Simulation summary

hexagonal B2Ti / AM05 / volume: 8.4 Å³/atom; vs measured: volume = 8.59 Å³/atom (diffraction)
Se3TeW2 (P3m1), (0001) in-plane biaxial strain of +1.5% / HSE06 hybrid DFT / computed band gap: 1.02 eV
Mg2SSe (R-3m), -1% biaxial strain in the (0001) plane / PET-OMAD-S+D3(BJ) (machine-learned potential) / volume: 17.8 Å³/atom
NaAgAl2S2Te2 (C2) / DFT (PBEsol) / elastic Debye temperature: 219.6 K
elpasolite Cl6Cs2LuNa / WC (remark: doubtful: it includes the strain energy of another functional's geometry) / energy of formation: -2.34 eV/atom; vs measured: formation enthalpy = -2390 kJ/mol (ideal cryolite (elpasolite), cubic, single crystal, 298 K, solution calorimetry with thermochemical cycle)
Ba2STe (R3m) / HSE12s / computed band gap: 2.38 eV
AsBaBeH (P3m1) / DFT (PBEsol) / computed smallest direct gap: 2.074 eV
1T-HfSe2 (P-3m1), at 6 GPa / HSE06+D3(BJ) (remark: doubtful: the gap is so narrow that the bands may be crossed or inverted) / computed band gap: 0.10 eV; vs measured: HfSe2 (P-3m1) at ambient pressure: band gap = 1.1 eV
AuRu2Y3 (P4/mmm) / HSE06 hybrid DFT / density of states within about 0.4 eV of the Fermi level: 0.379 states/eV per atom
AgO2Pb (P4/mmm) / HSE06 hybrid DFT (remark: without LO-TO splitting) / top optical phonon: 528 cm-1
BiCuOTe (P4/nmm), +1.5% [100] uniaxial strain / HSEsol+SOC / computed smallest direct gap: 0.281 eV / energy relative to the unstrained cell: 1.403 meV/atom / uniaxial stress, positive in tension: 1.565 GPa
AuCdKS2 (P2/c) / DFT (PBEsol) / volume: 25.3 Å³/atom
C4Ge3Sn3 (R3m) / HSE06 hybrid DFT / computed band gap: 0.00 eV
Ag3Pt2Y (Imm2) / DFT (PBEsol) / longitudinal speed of sound in a polycrystal: 4.190 km/s / transverse speed of sound in a polycrystal: 2.103 km/s / elastic Debye temperature: 267.9 K
FeLuO3 (R-3c) / DFT (PBEsol) (remark: doubtful: the cell is unstable against strain in DFT) / elastic constant C11: 1.76 GPa / elastic constant C12: 210.8 GPa / elastic constant C13: -33.58 GPa / elastic constant C33: 76.36 GPa / elastic constant C44: 59.69 GPa
MgScZr4 (Cmmm) / r2SCAN meta-GGA (remark: without LO-TO splitting) / top optical phonon: 257 cm-1
CoPt3 (Pm-3m), +1.2% [110]/[001] shear strain / r2SCAN meta-GGA / net moment: 0.77 μB/atom; vs measured: unstrained Co0.25Pt0.75 (Pm-3m): saturation moment per atom = 0.7 μB
Pd5Sn (R32) / SCAN+rVV10 / density of states within about 0.2 eV of the Fermi level: 0.599 states/eV per atom
hexagonal diamond Si (P63/mmc) / HSE06 hybrid DFT / computed smallest direct gap: 1.681 eV; vs measured: Si (Fd-3m): smallest direct gap = 3.4 eV (300 K)
rocksalt CCr / optB88-vdW / net moment: 0.66 μB/atom
Cr2In3NiO6 (C2/m) / r2SCAN+rVV10 (remark: not the ground state) / density of states within about 0.4 eV of the Fermi level: 0.378 states/eV per atom / spin polarisation near the Fermi level: 92.91 % / largest spin moment on one atom: 2.432 μB / energy of mixing from InCrO2 and InNiO2 in the R-3m structure: -10.61 meV/atom
S4Se2TeZn7 (Cm) / PBEsol+D3(BJ) / hole mass (harmonic mean over directions): 0.359 m_e
O3RuSb (R3c) / PBEsol+DMFT / largest lasting moment of a d shell in the paramagnet: 0.209 μB / largest instantaneous moment of a d shell: 1.348 μB / mass enhancement of the quasiparticles: 1.262
paramontroseite O2V (Pnma), (010) in-plane biaxial strain of +1.2% / r2SCAN meta-GGA / lowest optical phonon at the zone centre (negative if imaginary): 39.02 cm⁻¹
Lu2ScSn3O6 (C2/m) / r2SCAN meta-GGA / density of states within about 0.4 eV of the Fermi level: 0.121 states/eV per atom
Ge2Ni6Si (P-62m), (0001) in-plane biaxial strain of -1% / PET-OMat-S (machine-learned potential) / volume: 11.8 Å³/atom
W2RuPt (P4/mmm) / HSE06 hybrid DFT / computed band gap: 0.00 eV
Ir4ScY3 (P4/mmm) / PET-OMat-S (machine-learned potential) / shear modulus (Hill average): 49.30 GPa / Young's modulus (Hill average): 132.0 GPa / elastic constant C11: 186.4 GPa / elastic constant C12: 101.0 GPa / elastic constant C13: 113.6 GPa / elastic constant C33: 196.4 GPa
CdPb5Se3Te3 (P3m1) / DFT (PBEsol) / hole mass (harmonic mean over directions): 0.203 m_e / shear modulus (Hill average): 21.77 GPa / Young's modulus (Hill average): 57.19 GPa / elastic constant C11: 75.16 GPa / elastic constant C12: 38.40 GPa
NP3Sc4 (Pm-3m) / r2SCAN meta-GGA / volume: 17.1 Å³/atom
RbKCaSnO4 (P2/m) / r2SCAN+D3(BJ) / highest zone-centre vibration of the computed cell: 539.3 cm⁻¹ / energy of mixing from K2CaSnO4 and Rb2CaSnO4 in the P2/m structure: -13.56 meV/atom
MnRh (Pm-3m) / HSE06 hybrid DFT (remark: without LO-TO splitting) / top optical phonon: 218 cm-1